{"formula": "Hg4Sb", "sg": "R-3m", "case": "under 1.5 GPa", "xc": "DFT-PBEsol", "volume [Å³/atom]": 23.4}
{"formula": "zincblende gallium arsenide", "case": "-2% strain applied along the [001] axis", "xc": "DFT-PBE", "volume [Å³/atom]": 23.8, "lab value": "unstrained GaAs (F-43m): volume = 22.59 Å³/atom (diffraction)"}
{"formula": "YGaAl2N4", "sg": "P-42m", "case": "[110]–[001] shear strain: +1.8%", "xc": "TPSS", "harmonic average of the effective mass of holes over crystal directions [mₑ]": 1.545}
{"formula": "InGaAs2", "sg": "P-4m2", "case": "on the lattice of InGaP2", "xc": "PBE+D4", "theoretical direct band gap [eV]": 0.470, "lab value": "unstrained Ga0.5In0.5As (alloy, F-43m): band gap = 0.75 eV"}
{"formula": "AsVSe4", "sg": "P-6m2", "xc": "r²SCAN+rVV10", "formation energy from the elements [eV atom⁻¹]": -0.30}
{"formula": "copper chromium disulfide (CuCrS2)", "sg": "R3m", "xc": "DFT-PBEsol", "unit-cell parameter a [angstrom]": 3.462, "lattice parameter c [angstrom]": 18.12, "density ρ [g/cm3]": 4.757, "average nearest-neighbor distance [angstrom]": 2.259, "distance from sulfur to the closest atom in its first coordination shell [angstrom]": 2.179, "longest S bond length in the first coordination shell [angstrom]": 2.458, "lab value": "a = 3.485, c = 18.719 Å (300 K, synchrotron powder diffraction)"}
{"formula": "orthorhombic perovskite sodium magnesium fluoride", "case": "+3% strain applied along the [100] axis", "xc": "DFT-PBEsol", "volume [Å³/atom]": 11.4, "lab value": "unstrained NaMgF3 (Pnma): volume = 11.20 Å³/atom (175 K, diffraction)"}
{"formula": "lithium oxide (Li2O)", "sg": "Fm-3m", "case": "under 1.5 GPa", "xc": "DFT (r2SCAN)", "conduction-band effective mass [mₑ]": 0.51}
{"formula": "CoPtNi2Si4", "sg": "Pm", "case": "+2% strain applied along the [001] axis", "xc": "DFT-PBEsol", "theoretical E_gap [eV]": 0.00}
{"formula": "InAlN2", "sg": "P3m1", "xc": "r²SCANh+SOC", "theoretical direct band gap [eV]": 1.892, "lab value": "Al0.5In0.5N (alloy, wurtzite, P63mc): optical gap = 2.56 eV (film, sputtered on sapphire, degenerate n-type 10^20-10^21 cm-3, Burstein-Moss shifted)"}
{"formula": "InGa3O6", "sg": "Cm", "xc": "DFT-PBE", "remark": "doubtful", "harmonic average of the effective mass of holes over crystal directions [mₑ]": 0.657}
{"formula": "SnPtS4", "sg": "P3m1", "xc": "PBE+D3(BJ)", "unit-cell parameter a [angstrom]": 3.606, "lattice parameter c [angstrom]": 10.92, "density ρ [g/cm3]": 5.968, "average nearest-neighbor distance [angstrom]": 2.482, "distance from sulfur to the closest atom in its first coordination shell [angstrom]": 2.398, "longest S bond length in the first coordination shell [angstrom]": 2.566}
{"formula": "Ga2SeS", "sg": "P-6m2", "case": "-1.5% equibiaxial strain in (0001)", "xc": "HSE06@PBE", "theoretical direct band gap [eV]": 2.232}
{"formula": "hexagonal lutetium disilicide", "xc": "PBE+D3", "volume [Å³/atom]": 17.7, "lab value": "volume = 16.44 Å³/atom (diffraction)"}
{"formula": "MgZnO2", "sg": "R-3m", "case": "+2.4% equibiaxial strain in (0001)", "xc": "DFT-PBEsol", "lowest Γ-point phonon frequency excluding acoustic modes (imaginary reported as negative) [cm^-1]": 153.3}
{"formula": "Na2TaNbO6", "sg": "R-3", "xc": "DFT-PBE", "remark": "without LO-TO splitting", "highest phonon wavenumber at q = 0 (without LO–TO splitting) [cm^-1]": 901}
{"formula": "Zn2HfSnO6", "sg": "R3", "case": "-2% equibiaxial strain in (0001)", "xc": "MACE-MPA-0 (machine-learned potential)", "volume [Å³/atom]": 11.6}
{"formula": "PtAu", "sg": "R-3m", "xc": "DFT (r2SCAN)", "θ_D^el [K]": 202.7}
{"formula": "CaAl2", "sg": "P6/mmm", "case": "starting from the P6/mmm structure", "xc": "PET-MAD-S 1.6 (machine-learned potential)", "volume [Å³/atom]": 22.5, "lab value": "CaAl2 (Fd-3m): volume = 21.49 Å³/atom (diffraction)"}
{"formula": "Au2AgSn", "sg": "Fm-3m", "xc": "DFT-PBEsol", "D(E) averaged from about 0.2 eV below to about 0.2 eV above E_F [states/eV per atom]": 0.235, "average Fermi velocity [10⁵ m/s]": 9.464}
{"formula": "titanium dioxide (TiO2)", "sg": "Fd-3m", "case": "under 3 GPa", "xc": "MS2", "remark": "doubtful", "harmonic average of the effective mass of holes over crystal directions [mₑ]": 1.366, "lab value": "TiO2 (anatase, I41/amd) at ambient pressure: hole mass = 0.8 m_e"}
{"formula": "Al5N2P3", "sg": "Imm2", "xc": "DFT-PBEsol", "volume [Å³/atom]": 15.6}
{"formula": "LiLaIn6", "sg": "P4/mmm", "xc": "DFT (r2SCAN)", "lowest Γ-point phonon frequency excluding acoustic modes (imaginary reported as negative) [cm^-1]": 49.94}
{"formula": "Nb2TiVO8", "sg": "C2/m", "case": "[010]–[001] shear strain: +4.5%", "xc": "PET-OMat-S (machine-learned potential)", "total energy per atom referenced to zero strain [meV per atom]": 5.405, "shearing stress (τ) [GPa]": 3.515}